Calculated properties

Compound, Symmetry, Case, Theory, Remark, Result, experiment
LuLa3O6, P3m1, pressure: 5 GPa, DFT-HSE06, -, relative change in volume ΔV/V_0 -3.693 %, -
AlIn7As8, F-43m, -, DFT-HSE06, -, calculated electronic band gap 0.69 eV, -
Na2SiSeO6, R3, (11-20)-plane biaxial strain: +1.5%, DFT-r2SCAN, -, E_strained − E_unstrained 3.179 meV atom⁻¹; mean in-plane normal stress in the tension-positive convention 3.140 GPa, -
IrPd5Mo2, Amm2, shear strain of +2.25% between the [100] and [001] directions, SevenNet-0 (machine-learned potential), -, E_strained − E_unstrained 1.583 meV atom⁻¹; σ_shear 1.472 GPa, -
Cu2AuPtPd, Cm, pressure: 10 GPa, DFT-PBEsol, without LO-TO splitting, highest optical phonon frequency at Γ 237 cm⁻¹, -
HgSnCd2S2Te2, Cm, -, BEEF-vdW, -, average volume per atom 33.5 Å^3/atom, -
TaMo4, I4/m, +2.4% biaxial strain in the (001) plane, DFT-r2SCAN, -, lattice strain Δd/d_0 of the (001) planes -1.512 %, -
Zn4CdS2Te3, R3m, -, SevenNet-l3i5 (machine-learned potential), -, E_f -0.55 eV atom⁻¹, -
full-Heusler Co2MnGe, -, -, r²SCAN+SOC, -, calculated electronic band gap 0.00 eV, "band gap = 0 eV (L21 Heusler, metallic, no gap)"
Al2Ga2GeSb2Te, C2, -, MS0, -, electron band mass 0.17 mₑ, -
ZnSrSi2N4, I-4, -, rMGGAC, -, electron band mass 0.36 mₑ, -
CdInMn, Pmmm, fixed MnInAl cell, DFT-r2SCAN, -, magnetization M 0.00 μB per atom, -
Ba6S5Te, C2/m, shear strain of +2.25% between the [001] and [010] directions, DFT-PBEsol, -, wavenumber of the lowest-lying optical phonon at the Brillouin zone centre (negative if imaginary) 61.33 cm⁻¹; mean electronic dielectric constant ε_∞ 5.264; long-wavelength index of refraction (isotropic average) 2.294, -
Ga3AlAsSb2P, Pm, -, rSCAN, doubtful, electron band mass 0.17 mₑ, -
Zn2Hg2SnTe5, R3m, -, DFT-r2SCAN, -, reciprocal of the direction-averaged inverse hole effective mass 0.197 mₑ, -
2H delafossite cuprous aluminate, -, (11-20)-plane biaxial strain: +2%, DFT-PBEsol, -, calculated minimum direct band gap 2.334 eV, -
MoNi3, Pm-3n, -, DFT-r2SCAN, -, density ρ 9.611 g/cm^3; ⟨d_NN⟩ 2.341 angstrom; a-axis length 4.547 angstrom; avg. NN distance at the Mo site (12 neighbors) 2.542 angstrom, -
AlAu2In, P4/mmm, -, DFT-r2SCAN, -, "average DOS within approximately ±0.2 eV of the Fermi level 0.349 states/eV per atom; mean magnitude of the group velocity on the Fermi surface 11.75 10⁵ m/s; orientationally averaged unscreened plasma frequency 9.296 eV; ω_p (basal plane) 9.173 eV; ħω_p,c 9.537 eV; ⟨ρλ⟩ (orientational average) 7.750 10⁻¹⁶ Ω m²", -
Al3Cu2PtRh2, Cmm2, -, DFT-HSE06, -, calculated electronic band gap 0.00 eV, -
potassium hexafluorotantalate, R-3m, fixed TlTaF6 cell, GW (G0W0 from HSE06), -, calculated electronic band gap 11.49 eV, -
Zn2GeSiSbP3, P1, fixed Zn2SnSiSbP3 cell, DFT-r2SCAN, -, ⟨d_NN⟩ 2.381 angstrom; avg. NN distance at the Ge site (4 neighbors) 2.463 angstrom, -
TeOBr2, Pca2_1, -, r²SCAN+D3(BJ), doubtful: it relaxed to a cell whose proportions differ from the given one's by over 8%, wavenumber of the lowest-lying optical phonon at the Brillouin zone centre (negative if imaginary) 17.34 cm⁻¹, -
AuSrP, P-6m2, -, DFT-PBEsol, -, "single-crystal elastic constant C13 35.10 GPa; single-crystal elastic constant C33 97.13 GPa; single-crystal elastic constant C44 32.29 GPa; Poisson's ratio (Voigt–Reuss–Hill average) 0.281; speed of sound (longitudinal, polycrystalline) 4.003 km s⁻¹; transverse wave speed c_T in a polycrystalline solid 2.211 km s⁻¹", -
Ba2Ge3Si, P-6m2, -, PET-OMAD-S (machine-learned potential), -, average volume per atom 26.8 Å^3/atom, -